Simulation summary

Formula & Symmetry & Case & Functional & Remark & Result & experiment \\
\hline
NaLiTa$_{2}$O$_{6}$ & R3 & - & PBE0@PBE & - & computed E$_{g}$ 5.88 eV & - \\
PbMg$_{2}$I$_{3}$Br$_{3}$ & Pm & - & PET-OMat-S+D3(BJ) (machine-learned potential) & - & B$_{0}$ 17 GPa & - \\
Ga$_{2}$Al$_{2}$SbAs$_{3}$ & P3m1 & - & PET-MAD-S 1.6 (machine-learned potential) & - & heat of formation -0.44 eV/atom & - \\
HfSnSi$_{2}$O$_{8}$ & I$\bar{4}$m2 & B$_{Si}$ defect (site 1 of 2), 1 of 6 replaced & GGA-PBEsol & - & ΔE$_{sub}$ 3.86 eV & - \\
Na$_{2}$CuF$_{4}$ & P2$_{1}$/c & - & vdW-DF-C09 & - & V/N 12.2 A^3/atom & volume = 12.26 Å³/atom (diffraction) \\
cubic BaZrO$_{3}$ & Pm$\bar{3}$m & neutral Vac$_{O}$ defect, 40 atoms/cell & GGA-PBE & - & average outward displacement of the defect's nearest neighbors 0.015 Å; maximum displacement of a host atom from its unrelaxed position 0.026 Å & - \\
Sc$_{3}$Al$_{2}$N$_{5}$ & C2/m & neutral Vac$_{Sc}$ defect (site 2 of 2), 30 atoms/cell & r²SCAN & doubtful: the moment doesn't fit the electron count, so bands are partly filled on this k-mesh & M$_{tot}$ per cell 1.586 Bohr magnetons; highest spin magnetic moment among all atomic sites 0.466 Bohr magnetons & - \\
Ge3Si3N8 & R-3m & C substituting for N (next to 2 Ge and 2 Si), 1 in 16 & SevenNet-0+D3(BJ) (machine-learned potential) & - & ΔE$_{sub}$ 2.68 eV & - \\
VTaC$_{2}$ & P4/mmm & (1 1 0) surface, film thickness 8.7 Å & GGA-PBEsol & doubtful: it includes the strain energy of another functional's geometry & E$_{surf}$ 1.63 J m⁻² & - \\
TiPdGe & P$\bar{6}$2m & (10$\bar{1}$0) surface, film thickness 13.2 Å & r²SCAN & - & density of states N(E) averaged over approximately E$_{F}$ ± 0.2 eV 0.434 states/eV per atom & - \\
BiSeI & Pnma & neutral I$_{Se}$ defect, 24 atoms/cell & PBE+D3(BJ) & - & average outward displacement of the defect's nearest neighbors 0.221 Å; maximum displacement of a host atom from its unrelaxed position 0.369 Å & - \\
PtNiSi$_{2}$ & Pmn2$_{1}$ & neutral Vac$_{Pt}$ defect, 32-atom cell, chemical potentials of the pure elements & SevenNet-0 (machine-learned potential) & - & formation enthalpy 1.88 eV & - \\
HfZrTi2Se8 & P2/m & sheet, 2 layers & LDA & doubtful & density of states N(E) averaged over approximately E$_{F}$ ± 0.2 eV 0.169 states/eV per atom & - \\
NaCl-type LaSe & - & (1 1 0) surface, film thickness 6.4 Å & rev-vdW-DF2 & - & WF 2.90 eV & - \\
PdNb$_{2}$S$_{6}$ & - & isolated sheet & GGA-PBE & - & heat of formation -0.83 eV/atom & - \\
moncheite (PtTe$_{2}$) & - & (11$\bar{2}$0) surface, film thickness 8.1 Å & GGA-PBEsol & - & E$_{surf}$ 0.89 J m⁻² & - \\
LuTiB$_{2}$O$_{6}$ & R$\bar{3}$ & - & GGA-PBE & - & V/N 10.4 A^3/atom & - \\
Cu$_{3}$TeS$_{3}$Cl & Cm & -1.6% biaxial strain in the (10$\bar{1}$0) plane & PBE+D3 & - & computed largest energy gap near the Fermi level 0.710 eV; computed E$_{LUMO}$ − E$_{HOMO}$ 0.710 eV & - \\
Fe & Fm$\bar{3}$m & - & CHGNet 0.3.0 (machine-learned potential) & - & V/N 10.7 A^3/atom & volume = 11.58 Å³/atom (diffraction) \\
β-Si3N4 & P63/m & neutral Si vacancy, 28-atom cell & r²SCAN & - & average outward displacement of the defect's nearest neighbors 0.133 Å; maximum displacement of a host atom from its unrelaxed position 0.217 Å & - \\
InGa$_{4}$P$_{5}$ & R3m & (11$\bar{2}$0) surface, film thickness 5.9 Å & GGA-PBEsol & - & ionisation energy 5.36 eV & - \\
CdSbS$_{2}$Br & C2/m & Na$_{Cd}$ defect (next to 4 Br and 2 S), 1 of 6 replaced & PET-OMAD-S (machine-learned potential) & - & ΔE$_{sub}$ -0.58 eV & - \\
4H-SiC & - & - & GGA-PBE & - & lattice constant a 3.094 Å; c-axis lattice parameter 10.13 Å & a = 3.073, c = 10.05 Å (4H) \\
CsCl-type LiHg & - & Au$_{Hg}$ defect, 1 of 16 replaced & optB88-vdW & - & density of states N(E) averaged over approximately E$_{F}$ ± 0.4 eV 0.321 states/eV per atom & - \\
cubic diamond (C) & - & - & HSE & - & computed E$_{g}$ 5.34 eV & band gap = 5.47 eV (diamond II) \\
chalcopyrite AgGaS2 & I-42d & (110) surface, 8.0 Å film & LDA & doubtful: it includes the strain energy of another functional's geometry & E$_{surf}$ 0.55 J m⁻² & - \\
Cs$_{2}$GeCl$_{6}$ & Fm$\bar{3}$m & (1 1 1) surface, film thickness 22.8 Å & LDA & - & electron affinity 4.74 eV & - \\
GaS & P$\bar{6}$m2 & isolated sheet, number of layers: 2 & LDA & - & computed min. direct gap 2.014 eV & bulk GaS (P63/mmc): smallest direct gap = 2.92 eV (modulated reflectance at room temperature) \\
SrAuSi$_{3}$ & I4mm & - & PET-OMat-S (machine-learned potential) & - & V/N 19.7 A^3/atom & - \\
PbSe & Cmcm & isolated sheet, number of layers: 2 & PBE0@PBE & - & electron affinity 2.95 eV & PbSe (Fm-3m): electron affinity = 4.2 eV \\
Cu$_{4}$MnCdSn$_{2}$S$_{8}$ & Amm2 & - & LDA & - & net magnetic moment μ 0.29 μ_B/atom & - \\
Fe3Al & Fm-3m & neutral Fe-on-Al antisite, 32-atom cell & GGA-PBEsol & - & average outward displacement of the defect's nearest neighbors -0.056 Å; maximum displacement of a host atom from its unrelaxed position 0.056 Å & - \\